First-principles data

With PBEsol, we obtain for Cr2O3 (space group R-3c) (+2.25% uniaxial strain along [11-20]) an average Poisson strain of -0.727 %.

Calculations on TiSi2C3 (space group P3m1) with PET-MAD-S 1.6 (machine-learned potential) yield an atomic volume of 10.9 Å^3/atom.

With MACE-MPA-0 (machine-learned potential), we obtain for Bi4SbO4Br (space group C2/m) an atomic volume of 20.5 Å^3/atom.

With r2SCAN+D4, we obtain for AgF2 (space group P4_2/mnm) a theoretical energy band gap of 0.00 eV. When AgF2 (alpha-AgF2, Pbca) is measured, the band gap is 2.2 eV (ceramic, spectroscopic ellipsometry).

With LAK, we obtain for V4AlC3 MAX phase (space group P63/mmc) (+3% biaxial strain in the (0001) plane) a density of electronic states g(E) within roughly 0.4 eV on either side of the Fermi level of 0.478 states/eV per atom.

Calculations on PbSi5N8 (space group F-43m) with PBEsol (remark: without LO-TO splitting) yield a highest optical phonon frequency at Γ of 1009 cm⁻¹.

Calculations on FeSi-type RuSi (space group P2_13) (+3% biaxial strain in the (001) plane) with PBEsol yield a D_calc of 8.070 g/cm^3, an average nearest-neighbor distance of 2.381 Å, a distance from silicon to the closest atom in its first coordination shell of 2.381 Å, a distance from silicon to the furthest atom in its first coordination sphere of 3.019 Å and an ε⊥ (normal to the (001) plane) of -2.881 %. Experimentally, unstrained RuSi (cubic, T^4, P213) has a density of 8.3 g/cm³.

With PBEsol, we obtain for a two-dimensional crystal of Sn3HfSe6S2 (remark: doubtful: the gap is so narrow that the bands may be inverted) a hole conductivity effective mass (directional harmonic mean) of 0.432 mₑ.

Calculations on YLaH6O6 (space group P-6) (on the lattice of YInH6O6) with LAK yield an electron effective mass of 0.64 mₑ.

Calculations on PbTl (space group R-3m) with PET-OMat-S (machine-learned potential) yield a Hill-averaged shear modulus GH of 14.04 GPa, a VRH Young's modulus of 36.76 GPa, a single-crystal elastic constant C11 of 51.62 GPa, a single-crystal elastic constant C12 of 34.57 GPa, a single-crystal elastic constant C13 of 10.72 GPa and a single-crystal elastic constant C33 of 74.12 GPa.

With PBE+D3(BJ), we obtain for ZnSiN2 (space group R3m) (remark: without LO-TO splitting) a highest optical phonon frequency at Γ of 1007 cm⁻¹.

Calculations on RhRu2 (space group C2/c) (+2.4% uniaxial strain along [001]) with LDA yield a density of electronic states g(E) within roughly 0.2 eV on either side of the Fermi level of 0.842 states/eV per atom, an E_strained − E_unstrained of 9.286 meV per atom and a uniaxial stress σ (positive in tension) of 9.655 GPa.

Calculations on NiScO3 (space group P4mm) with r2SCAN yield a density of electronic states g(E) within roughly 0.2 eV on either side of the Fermi level of 0.281 states/eV per atom.

With PBEsol, we obtain for Al2GaPAs2 (space group P3m1) (+1% uniaxial strain along [0001]) an atomic volume of 22.1 Å^3/atom.

With PBE, we obtain for Nb3Ti2HfN6 (space group C2/m) (-1% uniaxial strain along [001]) a density of electronic states g(E) within roughly 0.4 eV on either side of the Fermi level of 0.415 states/eV per atom.

Calculations on a two-dimensional crystal of GeBiInTe4 (-1.2% uniaxial strain along a shortest lattice vector) with PBEsol (remark: doubtful: the gap is so narrow that the bands may be crossed or inverted) yield a theoretical energy band gap of 0.07 eV.

Calculations on Nb2TaCaO6 (space group Amm2) with PBE yield an atomic volume of 12.8 Å^3/atom.

With PBE+D4, we obtain for a two-dimensional crystal of Ga2Te3 a vacuum work function of 5.14 eV.

Calculations on TaP (space group P-6m2) with PBEsol yield a single-crystal elastic constant C13 of 170.5 GPa, a single-crystal elastic constant C33 of 447.6 GPa, a single-crystal elastic constant C44 of 215.4 GPa, a Hill-averaged Poisson ratio of 0.244, a longitudinal sound speed in the polycrystalline material of 5.893 km s⁻¹ and a transverse elastic wave velocity in the polycrystal of 3.428 km s⁻¹.

Calculations on SiC (space group Pmma) with GFN1-xTB (tight binding) (remark: doubtful: it relaxed to a cell whose proportions differ from the given one's by over 8%; without LO-TO splitting) yield a highest optical phonon frequency at Γ of 1038 cm⁻¹. In experiments on SiC (3C (zinc blende), F-43m), the highest zone-centre phonon is 797.5 cm⁻¹ (292 K, FTIR reflectance).

With PBE, we obtain for a two-dimensional crystal of ordered WS1.5Se0.5 (+1.5% biaxial strain in its plane) an E_strained − E_unstrained of 6.684 meV per atom and an average in-plane stress (tensile positive) of 2.387 N/m.

With PBE+D3(BJ), we obtain for VAlTe4 (space group P-6m2) a density of electronic states g(E) within roughly 0.2 eV on either side of the Fermi level of 0.574 states/eV per atom, a degree of spin polarisation around EF of -30.60 % and a largest single-site spin moment (m_max) of 0.922 Bohr magnetons.

Calculations on WNbSe2Te2 (space group P3m1) with PBE+D3(BJ) yield an atomic volume of 22.4 Å^3/atom.

With r2SCAN, we obtain for ordered AlSe0.75S0.25 (space group P3m1) a theoretical energy band gap of 1.46 eV.

With PBEsol, we obtain for SnTeO4 (space group Cmmm) a lattice constant a of 6.957 Å, a unit cell dimension b of 6.973 Å, a c-axis lattice parameter of 3.300 Å, a D_calc of 6.437 g/cm^3 and an average nearest-neighbor distance of 2.098 Å.

Calculations on AlGaInN3 (space group P3m1) (+0.75% biaxial strain in the (0001) plane) with r2SCAN yield a hole conductivity effective mass (directional harmonic mean) of 0.589 mₑ.

Calculations on PdPtK4C4 (space group P-3m1) with PET-OMat-S (machine-learned potential) yield a single-crystal elastic constant C44 of 5.47 GPa.

With MACE-MPA-0 (machine-learned potential), we obtain for Zn2HgBeTe4 (space group Pm) a lowest Γ-point phonon frequency excluding acoustic modes (imaginary reported as negative) of 23.35 cm⁻¹.

With r2SCAN, we obtain for Ti4ScHf3Si8 (space group Pm) (+1.6% biaxial strain in the (001) plane) a density of electronic states g(E) within roughly 0.4 eV on either side of the Fermi level of 0.382 states/eV per atom.

Calculations on BiInNi2 (space group Pmn2_1) with r2SCAN yield a density of electronic states g(E) within roughly 0.2 eV on either side of the Fermi level of 0.555 states/eV per atom.

With PBE+D3(BJ), we obtain for ordered InSe0.5S0.5 (space group P-3m1) a lattice constant a of 3.956 Å, a c-axis lattice parameter of 16.46 Å, a D_calc of 5.072 g/cm^3 and an average nearest-neighbor distance of 2.598 Å.

Calculations on ε-TiH2 (+0.5% biaxial strain in the (110) plane) with PET-OMat-S (machine-learned potential) yield a lowest Γ-point phonon frequency excluding acoustic modes (imaginary reported as negative) of 1053 cm⁻¹.